BaNiSn3 (I4mm): theory against experiment

Lattice constant a. Calculations give 4.83 Å with r2SCAN. Experiment gives 4.82 Å (single crystal, single-crystal X-ray diffraction).

Lattice constant c. Calculations give 10.95 Å with r2SCAN. Experiment gives 10.93 Å (single crystal, single-crystal X-ray diffraction).